Calculated properties

| crystal | space group | system | measured | method | volume [Å³ per atom] |
|---|---|---|---|---|---|
| Sn2BaTe3 | P-3m1, No. 164 | P3m1-type order, 17% pairs of dissimilar atoms | - | DFT (r2SCAN) | 36.1 |
| ZrSc2SrO6 | P4/mmm, No. 123 | - | - | hybrid DFT (HSE06) | 12.5 |
| ZnCdMg2S4 | P3m1, No. 156 | P3m1-type order, 20% pairs of dissimilar atoms | - | hybrid DFT (HSE06) | 22.7 |
| silver bismuth telluride | P4/mmm, No. 123 | - | AgBiTe2 (P-3m1): volume 29.89 Å³/atom (diffraction) | MS0 | 28.9 |
| NiAs-type magnesium selenide | - | - | - | hybrid DFT (HSE06) | 20.4 |
| Co5Al4Sn | P4/mmm | - | - | PET-OMat-S (machine-learned potential) | 12.4 |
| chromium arsenide | I4_1md, No. 109 | - | CrAs (Pnma): volume 15.57 Å³/atom (diffraction) | DFT-PBEsol | 13.8 |
| InPS3 | Immm, No. 71 | - | - | DFT (r2SCAN) | 24.8 |